| Compound | Symmetry | Case | Theory | Remark | Result | experiment |
|---|---|---|---|---|---|---|
| zinc-blende AlP | F-43m | - | PBEsol, Reuss's bound at 300 K, on the crystal relaxed again in that | - | incompressibility 85 GPa | bulk modulus = 95 GPa |
| Ga$_2$GeNa$_2$S$_6$ | Fdd2 | - | DFT (r2SCAN) | - | mean atomic volume 23.8 Å³/atom | volume = 23.31 Å³/atom (293 K, diffraction) |
| rock-salt TeTm | - | 4f states included as valence states | r²SCAN+U | - | second-order elastic constant C$_{33}$ 101 GPa; second-order elastic constant C$_{44}$ 21.3 GPa; second-order elastic constant C$_{66}$ 21.3 GPa | C44 = 18.6 GPa (single crystal, 300 K) |
| Pd | - | - | vdW-DF3-opt2 | - | incompressibility 183 GPa | bulk modulus = 180.8 GPa (300 K) |
| γ'-MoC | P63/mmc | - | BEEF-vdW | - | polycrystalline shear modulus G 134 GPa; isotropic Young's modulus 355 GPa; polycrystalline Poisson's ratio ν 0.319; second-order elastic constant C$_{11}$ 503 GPa; second-order elastic constant C$_{12}$ 153 GPa; second-order elastic constant C$_{13}$ 300 GPa | MoC (phase not stated): Poisson's ratio = 0.2038 (298 K, sample density 7.60 g/cm3, not fully dense) |
| Sr | Fm$\bar{3}$m | - | rVV10 | - | mean atomic volume 52.5 Å³/atom | volume = 56.32 Å³/atom (diffraction) |
| K$_2$Mn(SO$_4$)$_2$·2H$_2$O | P$\bar{1}$ | - | revTPSS | in its own antiferromagnetic order | total magnetic moment per atom 0.00 Bohr magnetons per atom | - |
| orthorhombic GaLiS$_2$ | - | using the r²SCAN-relaxed structure | r²SCAN with independent particles and HSE06's gap, where absorption reaches 1 per μm | - | calculated E$_g$,opt 4.31 eV | optical gap = 4.02 eV (at 80 K, from a Tauc plot of absorption, on a single crystal) |
| S$_3$Ti | P2$_1$/m | - | r²SCAN+D3 | the highest of several in any direction | LO phonon frequency at Γ 573 cm^-1 | - |
| Au$_3$Hf | Pmmn | - | DFT (r2SCAN) | - | mean atomic volume 17.9 Å³/atom | - |
| Pb4(BO3)2(SO4) | P21/c | - | LAK | - | mean atomic volume 15.2 Å³/atom | volume = 14.55 Å³/atom (294 K, diffraction) |
| AsI$_3$ | R$\bar{3}$ | - | DFT (PBE) | it relaxed far from the starting structure | cell parameter a 7.309 Å; lattice parameter c 22.645 Å | a = 7.19, c = 21.38 Å (DO5) |